DFT results

Cs2NaLuF6 (space group Fm-3m) by SevenNet-0+D3(BJ) (machine-learned potential) => volume 18.3 A^3/atom
h-MgO, ε_biax = +0.75% in the (11-20) plane by r²SCAN => volume 11.0 A^3/atom [expt.: unstrained MgO (Fm-3m): volume = 9.34 Å³/atom (296 K, diffraction)]
Sc3AuIn2 (space group P4/mmm) by PET-OMat-S (machine-learned potential) => volume 21.8 A^3/atom
CsNbO3 (space group P4mm) by MACE-MPA-0 (machine-learned potential) => volume 19.3 A^3/atom [expt.: CsNbO3 (P21/c): volume = 18.67 Å³/atom (diffraction)]
tetragonal YRu2Sb2 (space group No. 139) by HSE => volume 20.6 A^3/atom
BaSr2Cd (space group I4/mmm) by r²SCAN => volume 46.9 A^3/atom
AuAgIn2 (space group Pm) by SevenNet-0 (machine-learned potential) => volume 22.3 A^3/atom
cubic ScHfAl4 (space group No. 216) by HSE => volume 17.6 A^3/atom
211 MAX phase V2AlC, -3% [11-20] uniaxial strain by optB88-vdW => volume 11.8 A^3/atom
orthorhombic InGaAl3P5 (space group No. 44), ε_biax = -1% in the (001) plane by GGA-PBEsol => volume 21.1 A^3/atom
Pt4NiHg (space group P4/mmm) by HSE => volume 15.3 A^3/atom
LaPt2Mg2 (space group P4/mmm) by vdW-DF3-opt2 => volume 21.1 A^3/atom
monoclinic RbBr2 (space group No. 12) by PET-OMat-S+D3(BJ) (machine-learned potential) => volume 40.8 A^3/atom
NbMoS3Se (space group P3m1), +1.5% uniaxial strain along [11-20] by HSE06+D3(BJ) => volume 18.0 A^3/atom
rhombohedral YScIn2N4 (space group No. 166) by MACE-MPA-0 (machine-learned potential) => volume 13.1 A^3/atom
monoclinic Ti4BC3 (space group No. 8) by r²SCAN => volume 9.8 A^3/atom